DFT results

hexagonal Li9La2As5 (11-20) surface (P63mc) by DFT (r2SCAN) → ionization potential (IP) 3.81 eV
V2Si3C3H2S4 (P3m1) by DFT (r2SCAN) (remark: the magnetic order is undecided) → largest site-resolved magnetic moment 0.74 μB, saturation magnetisation μ_0M_s 0.00 T, Fermi-level spin polarization magnitude 2 %, min(E_non-FM) − EFM -1 meV per magnetic atom
Au2RuSe3 (C2/m) by r2SCAN+rVV10 → ΔHf -0.06 eV per atom
Nb2HgZn2Al2Si2 (Amm2) by DFT (r2SCAN) → magnetic moment per atom 0.00 μB per atom
hexagonal chromium diboride (CrB2) (P63/mmc) by DFT (r2SCAN) → mean atomic volume 7.8 A^3/atom [observed: CrB2 (P6/mmm): volume 7.82 Å³/atom (diffraction)]
triclinic Na2Mg(SO3)2·2H2O (001) surface (P-1) by r2SCAN+rVV10 → ionization potential (IP) 5.87 eV
rhombohedral PtSi2As4 (R-3m) by r2SCAN+rVV10 → calculated density 6.06 g cm⁻³, decomposition energy (negative if stable) 141 meV per atom, E_coh 4.18 eV per atom, total DOS at the Fermi energy 0.09 per eV per atom
orthorhombic Mn2AuS3 (Ibam) by DFT (r2SCAN) → largest site-resolved magnetic moment 4.09 μB, saturation magnetisation μ_0M_s 0.00 T, min(E_non-FM) − EFM -88.3 meV per magnetic atom